First-principles data

Crystal, Symmetry, Case, Functional, Volume [Å³/atom], expt.
Ga1.5Al0.5O3, "R-3c, rhombohedral", random-alloy phase, r2SCAN, 9.3, -
YbCu4Cd, "F-43m, cubic", -, r2SCAN, 15.1, volume = 15.11 Å³/atom (diffraction)
Hf0.25Zr0.75B2, "P6/mmm, hexagonal", random-alloy phase, r2SCAN, 10.2, -
Sn0.381Ti0.619O2, "P42/mnm, tetragonal", random-alloy phase, r2SCAN, 11.1, -